How well do first-principles methods describe TbAu3Al7 (R-3c)?

### Volume
| source | value | notes |
|---|---|---|
| DFT-r2SCAN | 17.85 Å³/atom | calculated |
| lab | 17.75 Å³/atom | diffraction |